B2 RhAl [Pm3̄m, cubic], +1.5% biaxial strain in the (001) plane
functional: r²SCAN
theoretical density: 8.017 g cm⁻³
mean distance to the closest neighbouring atom: 2.595 Å
distance from rhodium to the closest atom in its first coordination shell: 2.595 Å
largest Rh–ligand distance in the first coordination shell: 2.595 Å
strain perpendicular to the (001) plane: -1.093 %
lab value: unstrained RhAl (Pm-3m): density = 8.1 g/cm³ (X-ray)

MoSe2 [P-6m2], at 2 GPa
functional: LDA
effective mass of electrons: 0.52 m₀
lab value: MoSe2 (1H monolayer, P63/mmc): electron mass = 0.8 m_e (monolayer, temperature dependence of Shubnikov-de Haas oscillation amplitude)

Sb2S3 [R-3c]
functional: r²SCAN
effective mass of electrons: 0.29 m₀

monoclinic Al1 Ru7 [P2/m, monoclinic]
functional: BEEF-vdW
DOS within ~0.2 eV of E_F: 1.129 states/eV per atom